Compound & Space group & System & expt. & Functional & Remark & Result \\
\hline
BaZrAl8 & C2/m & +3.6% uniaxial strain along [010] & - & r²SCAN & - & density of states N(E) averaged over approximately EF ± 0.2 eV 0.353 states/eV per atom; applied uniaxial stress (σ > 0 for tension) 2.531 GPa \\
Sr₂MnCoO₆ & P4/mmm & - & - & PBEsol & - & ΔHf -2.1 eV per atom \\
Cs₂YAgCl₆ & Fm3̄m & +2% biaxial strain in (001), no Poisson relaxation & - & PBE & - & calculated bandgap 3.7 eV \\
NbP & I4₁md & uniaxial [110] strain of -1% & - & WC & - & lowest zone-centre optic mode frequency (negative when imaginary) 185.8 1/cm \\
θ-Al₂Cu & - & external pressure of 9 GPa & - & r²SCAN+D4 & - & density of states N(E) averaged over approximately EF ± 0.2 eV 0.298 states/eV per atom \\
LiMn₂O₃ & C2/c & +3% (100) biaxial strain & - & MACE-MPA-0 (machine-learned potential) & not the ground state & energy relative to the unstrained structure 10.51 meV per atom; mean in-plane stress σ∥ (positive = tensile) 5.134 GPa \\
Pb₂SeTe & Pmc2₁ & - & PbSe0.5Te0.5 (alloy, Fm-3m): band gap = 0.3 eV (300 K, optical gap) & LDA & - & calculated minimum direct energy gap 0.345 eV \\
tetragonal BaTiO₃ & P4mm & - & a = 3.995, c = 4.034 Å (tetragonal, 298 K), density = 6.017 g/cm³ (theoretical (fully dense) density) & PBEsol & - & unit cell dimension a 3.967 Å; c-axis length 4.070 Å; mass density 6.044 g/cc; mean NN distance 2.089 Å; minimum first-shell coordination distance d_min of Ba 2.788 Å; distance from Ba to its farthest first-shell neighbor 2.897 Å \\
Ba₂ZrSnO₆ & P4/mmm & at the lattice parameters of Pb₂ZrSnO₆ & - & optB88-vdW & - & CBM effective mass 0.31 mₑ \\
CoNi₇Al₈ & Pmmm & +1% (001) biaxial strain & - & PBE & - & unit cell dimension a 2.942 Å; lattice parameter b 5.788 Å; c-axis length 11.41 Å; mass density 5.858 g/cc; mean NN distance 2.504 Å; minimum first-shell coordination distance d_min of Ni 2.504 Å \\
WMo & Cmme & -1.6% biaxial strain in the (001) plane & - & r²SCAN & - & density of states N(E) averaged over approximately EF ± 0.2 eV 0.488 states/eV per atom; mean in-plane stress σ∥ (positive = tensile) -8.673 GPa \\
GaSe & P6̄m2 & - & smallest direct gap = 2.03 eV (ε, single crystal, optical absorption) & LDA & - & calculated minimum direct energy gap 0.546 eV \\
Ti₄Co₇Ge₆ & Im3̄m & external pressure of 3 GPa & - & r²SCAN & - & density of states N(E) averaged over approximately EF ± 0.4 eV 0.526 states/eV per atom \\
NaLiNb2O6 & R3 & - & - & PBEsol & - & directional harmonic mean hole mass ⟨1/mh*⟩⁻¹ 2.651 mₑ \\
ZrS₂ & I4̄2d & - & ZrS2 (P-3m1): bulk modulus = 32.7 GPa (powder, synchrotron XRD without pressure medium) & MACE-MPA-0 (machine-learned potential) & - & bulk modulus 13 GPa \\
BaMnPd2 & P4/mmm & on the lattice of BaMnAu2 & - & PBEsol & - & magnetic moment 1.1 Bohr magnetons per atom \\
SrPbCuO3 & Imm2 & at 5 GPa & - & PBE+D3 & - & density of states N(E) averaged over approximately EF ± 0.2 eV 0.129 states/eV per atom \\
FePt₂Ni₉ & P4/mmm & +3% biaxial strain in (110), no Poisson relaxation & - & EAM (force field) & - & energy relative to the unstrained structure 25.04 meV per atom; mean in-plane stress σ∥ (positive = tensile) 10.79 GPa \\
2H-GaP & - & +2% biaxial strain in (101̄0), no Poisson relaxation & GaP (P63mc): band gap = 2.19 eV (nanostructure, film, 10 K, photoluminescence excitation) & GW (G0W0@PBEsol) & - & calculated minimum direct energy gap 2.015 eV \\
Co₂Pd₂GeSi₃ & Pm & - & - & PBE & - & average volume per atom 14 A^3/atom \\
tungstenite (WS₂) & P6₃/mmc & - & WS2 (single layer, P63/mmc): hole mass = 0.4 m_e (monolayer, film, 110 K, ARPES) & rev-vdW-DF2 & - & directional harmonic mean hole mass ⟨1/mh*⟩⁻¹ 0.685 mₑ \\
L12 NaPb₃ & - & - & volume = 29.13 Å³/atom (diffraction) & PET-OMat-S (machine-learned potential) & - & average volume per atom 30 A^3/atom \\
CaMgS₂ & P4/mmm & at the lattice parameters of SrMgS₂ & - & HSE06 & - & calculated bandgap 2.7 eV \\
alpha-cristobalite SiO₂ & - & - & formation enthalpy = -909 kJ/mol, or -3.14 eV/atom (α-cristobalite, 298 K) & revPBE & - & ΔHf -2.7 eV per atom \\